r2SCAN+U run on Li₂CoAlO₄ (R3̄m) finished: volume = 8.0 Å³/atom
PBEsol, harmonic run on BaCaNi₄P₄ (P4/mmm) finished: lowest optical phonon at Γ (negative if imaginary) by PBEsol = 84 cm⁻¹, highest phonon at Γ without the LO shift by PBEsol = 341 cm⁻¹, lowest phonon among the waves that double the cell (negative if imaginary) by PBEsol = 47 cm⁻¹, most imaginary phonon (negative, or 0 if there is none) by PBEsol = 0 cm⁻¹, top of the phonon spectrum by PBEsol = 352 cm⁻¹, mean phonon frequency by PBEsol = 213 cm⁻¹
r²SCAN run on pyrite-type NiAs2 (Pa-3) finished: width of the hyperbolic range of photon energy = 0.00 eV, chroma C* = 1, lightness L* = 82, redness a* = -1, yellowness b* = 0.00, least plasma energy over polarisations = 2.38 eV
HSE06 with spin-orbit coupling run on Zr₂N₂ICl (R3̄m) finished: excess of the least direct gap over the band gap by HSE06 with spin-orbit coupling = 1.19 eV, narrowing of HSE06's band gap by spin-orbit coupling = 0.41 eV
r²SCAN run on KTh₂V₃O₁₂ (C2/c), window: 120 400 (remark: with a line 88% as strong at 331 cm⁻¹) finished: strongest Raman line between 120 and 400 cm⁻¹ = 350 cm⁻¹
r²SCAN run on Mo₂CoP₃ (P6₃/mmc) finished: density = 7.04 g/cm³, energy above competing phases = -1 meV/atom, cohesive energy = 5.01 eV/atom, states at Fermi level = 0.34 per eV per atom
r²SCAN run on Cu₆P₂S (Immm) finished: energy of formation = -0.13 eV/atom
r2SCAN+rVV10 run on K₄BeAs₂ (R3̄m) finished: density = 2.22 g/cm³, energy above competing phases = -54 meV/atom, cohesive energy = 2.51 eV/atom
r2SCAN+rVV10 run on SrICl₃ (R3m) finished: energy of formation = -1.71 eV/atom
r²SCAN run on TiCu₂Hg (Fm3̄m) finished: energy of formation = -0.03 eV/atom
r2SCAN, harmonic run on MgCuAs (P4/nmm) finished: ratio of the lowest phonon gap's upper edge to its lower (1 if there is no gap) by r2SCAN = 1.05, top of the phonon spectrum by r2SCAN = 292 cm⁻¹, lowest optical phonon at Γ (negative if imaginary) by r2SCAN = 74 cm⁻¹, mean frequency of Cu's vibrations by r2SCAN = 108 cm⁻¹, root-mean-square displacement of Cu along one axis at 298 K by r2SCAN = 0.127 Å, root-mean-square displacement of Cu along one axis at 0 K by r2SCAN = 0.0539 Å
r²SCAN run on PtSiS (Pmn21) (remark: without LO-TO splitting) finished: top optical phonon = 459 cm-1
G0W0 with spin-orbit coupling run on KSnAs₃O₆ (R3) finished: theoretical band gap = 5.89 eV
vdW-DF3-opt2 run on Pb3GeBr8 (R-3m) finished: depth of the polar well = 0.0 meV per atom, barrier to reversing the polarisation = 0.0 meV per atom
r2SCAN+rVV10 run on NaLiAs₂Te₄ (R3̄m) finished: energy of formation = -0.40 eV/atom
GW (G0W0 from r2SCAN) run on LaBiO₂Te (Cmcm), start: r²SCAN finished: theoretical band gap = 1.96 eV
HSE06 with spin-orbit coupling run on BaPoO₃ (Pnma) finished: band gap by HSE06 with spin-orbit coupling = 1.04 eV, inversion energy by HSE06 (negative if inverted) = -1.59 eV, topological band gap by HSE06 = 1.04 eV
r²SCAN run on Dy₄RhAl (F4̄3m) (remark: 4f levels left out) finished: theoretical band gap = 0.00 eV
HSE run on matlockite (PbClF) (P4/nmm) finished: volume = 20.7 Å³/atom; vs lab value: volume 20.32 Å³/atom (diffraction)
r²SCAN run on BaNbSbO₆ (Pc) finished: static permittivity = 23.9
GGA-PBEsol run on ScBeC (P6₃/mmc) finished: resistivity at 300 K of a square wire 8 nm wide = 22.3 μΩ cm
at 0 K, r2SCAN+rVV10 run on cadmium hydroxybromide (P6₃mc) finished: largest clamped Pockels coefficient r = 7.91 pm/V, largest clamped n³r = 56.1 pm/V, clamped n³r over the permittivity along the field in the best direction = 8.11 pm/V
r2SCAN+rVV10 run on Sc(SCN)Cl₂ (Pmc2₁) finished: net moment = 0.00 μB/atom
a learned potential, harmonic, on a structure that the potential relaxed and DFT didn't run on Cs2NaBiF6 (Fm-3m) finished: lowest optical phonon at Γ (negative if imaginary) by a learned potential = 58 cm⁻¹, highest phonon at Γ without the LO shift by a learned potential = 470 cm⁻¹, lowest phonon among the waves that double the cell (negative if imaginary) by a learned potential = 42 cm⁻¹, most imaginary phonon (negative, or 0 if there is none) by a learned potential = 0 cm⁻¹, top of the phonon spectrum by a learned potential = 470 cm⁻¹, mean phonon frequency by a learned potential = 160 cm⁻¹